Simulation summary

We ran optB86b-vdW on YbHCl [P4/nmm, No. 129] (remark: 4f levels left out) and found that its calculated band gap is 4.21 eV.

When RuTlF₆ (ruthenium thallium fluoride) [R3̄m, No. 166] is calculated with r2SCAN, the electron band mass is 2.48 m_0.

We ran HSE06 on a neutral missing chromium atom in CrB₂ (chromium boride) [P6₃/mmc, No. 194] (48-site supercell) and found that its average DOS within approximately ±0.4 eV of the Fermi level is 0.205 states/eV per atom.

We ran HSE06+D3(BJ) on TaWMo₂Se₈ (tantalum tungsten molybdenum selenide) [Cm, No. 8] and found that its average DOS within approximately ±0.4 eV of the Fermi level is 0.221 states/eV per atom.

We ran LDA on the (100) surface of HgSe [Pmmn] (6.5 Å film) and found that its calculated band gap is 0.76 eV. Measurements on bulk HgSe (F-43m) find a band gap of 0.0 eV (zero-gap material).

We ran PBEsol on a neutral F vacancy in KBrF4 [I4/mcm] (24-atom cell) and found that its M_tot per cell is 1 Bohr magnetons and its maximum site-projected spin moment is 0.331 Bohr magnetons.

We ran DD-r2SCANH on a neutral missing chlorine atom in double perovskite FeNaCs₂Cl₆ [Fm3̄m, No. 225] (30-site supercell) (remark: doubtful) and found that its calculated widest DOS gap near the Fermi level EF is 1.498 eV. In the lab, FeNaCs2Cl6 (Fm-3m) shows an optical gap of 2.48 eV (at 90 K, by optical absorption, on a single crystal).

When Fe₄PtPd₂Ni₃ intermetallic [P4mm, No. 99] is calculated with PBEsol, the heat of formation is -0.02 eV per atom.

When Pb6SnPTe6 [P1] (close pair) is calculated with PBEsol (remark: doubtful), the pairwise interaction energy ΔE_int (positive = repulsive) is 0.136 eV.

We ran HSE06 on ZrTaIr₂Si₂ (zirconium tantalum iridium silicide) [P2₁/m, No. 11] and found that its average DOS within approximately ±0.4 eV of the Fermi level is 0.358 states/eV per atom.

We ran r2SCAN on the neutral hydrogen interstitial in Rh₂PdZn₃ intermetallic [P4/mmm, No. 123] (24-atom supercell, referenced to the pure elements) and found that its formation energy E_f is 0.25 eV.

We ran r2SCAN+rVV10 on a neutral Ni vacancy (next to 2 Au, 3 Bi, 3 In and 6 Ni) in Ni3AuInBi [P3m1] (36-atom cell, from the pure elements) and found that its formation energy E_f is -0.53 eV.

When PbSnS₂ (lead tin sulfide) [P3̄m1, No. 164] is calculated with r2SCAN, the heat of formation is -0.55 eV per atom.

When germanium substituting for aluminum in AlNb₄C₂P [P6̄m2, No. 187] (substituted fraction x = 1/4) is calculated with rMS-RPBEl, the average DOS within approximately ±0.4 eV of the Fermi level is 0.378 states/eV per atom.

We ran PBEsol on a neutral platinum self-interstitial in Zr₃Pt₄Si₄ (zirconium platinum silicide) [Immm, No. 71] (33-site supercell) and found that its average DOS within approximately ±0.4 eV of the Fermi level is 0.402 states/eV per atom.

We ran r2SCAN on a (0 0 1)-oriented surface of Au₃Ag₆In₂ intermetallic [C2/m, No. 12] (film thickness 10.1 Å) and found that its WF is 4.21 eV.

We ran r2SCAN on a (1 0 1)-oriented surface of Cr₈Rh intermetallic [I4/mmm, No. 139] (film thickness 5.4 Å) and found that its ⟨dNN⟩ is 2.257 Å, its film thickness t from the outermost nuclear positions is 4.071 Å and its minimum interatomic distance is 2.105 Å.

We ran r2SCAN on the (001) surface of NbIrB3 [Cmcm] (9.5 Å film) and found that its WF is 5.13 eV.

We ran PBEsol on Au substituting for Nb in NbS [P-3m1] (1 in 18) and found that its lattice parameter a is 3.271 Å, its c-axis length is 6.615 Å, its mean dopant–neighbour distance over the 6 closest atoms is 2.591 Å and its change in cell volume per atom is 1.430 %.

When an isolated sheet of La₂PbI₂ (lanthanum lead iodide) [R3̄m, No. 166] (layer count 1) is calculated with r2SCAN+D3(BJ), the heat of formation is -1.49 eV per atom.

When the (001) surface of HfCrSi [Pnma] (11.7 Å film) is calculated with HSE06, the calculated band gap is 0.00 eV.

We ran r2SCAN on B4PAs2Sb [R3m] and found that its lattice parameter a is 3.426 Å and its c-axis length is 33.65 Å.

When the neutral lithium interstitial in Ca₆GeO₈ [Fm3̄m, No. 225] (30-atom supercell, referenced to the pure elements) is calculated with PBEsol (remark: doubtful), the formation energy E_f is -0.17 eV.

When a (0 1 0)-oriented surface of NaCoNi₂O₆ (sodium cobalt nickel oxide) [C2/m, No. 12] (film thickness 12.5 Å) is calculated with HSE06, the maximum site-projected spin moment is 0.859 Bohr magnetons.

We ran MACE-MPA-0 (machine-learned potential) on Zn₄Cd₆Se₂Te₅S₃ [Pm, No. 6] and found that its heat of formation is -0.54 eV per atom.

We ran r2SCAN on titanium substituting for scandium in ScTaCr₄ intermetallic [F4̄3m, No. 216] (substituted fraction x = 1/4) and found that its lattice parameter a is 6.933 Å, its mean dopant–neighbour distance over the 16 closest atoms is 2.891 Å and its change in cell volume per atom is -1.136 %.

When platinum substituting for palladium (site 1 of 3) in Sr₂Pd₄CuSn₃ intermetallic [P4̄m2, No. 115] (substituted fraction x = 1/16) is calculated with PET-MAD-S 1.6 (machine-learned potential), the ΔE_sub is -0.20 eV.

We ran HSE06 on a neutral missing aluminum atom in Sc₃Zn₉Al₂ intermetallic [C2/m, No. 12] (28-site supercell) and found that its average DOS within approximately ±0.4 eV of the Fermi level is 0.385 states/eV per atom.

When the (110) surface of V3W3N4 [P4mm] (4.1 Å film) is calculated with rev-vdW-DF2, the average DOS within approximately ±0.2 eV of the Fermi level is 0.625 states/eV per atom.

We ran PET-OMat-S (machine-learned potential) on MnCuRbTeS [C222₁, No. 20] (remark: not the ground state) and found that its heat of formation is -0.59 eV per atom.

We ran SevenNet-l3i5 (machine-learned potential) on Sr₃AlO (strontium aluminum oxide) [Pm3̄m, No. 221] and found that its K0 is 39 GPa.

When a neutral missing oxygen atom (next to 1 Ir) in LiIrBi₂O₆ (lithium iridium bismuth oxide) [R3, No. 146] (30-site supercell) is calculated with r2SCAN-L, the average DOS within approximately ±0.4 eV of the Fermi level is 0.447 states/eV per atom.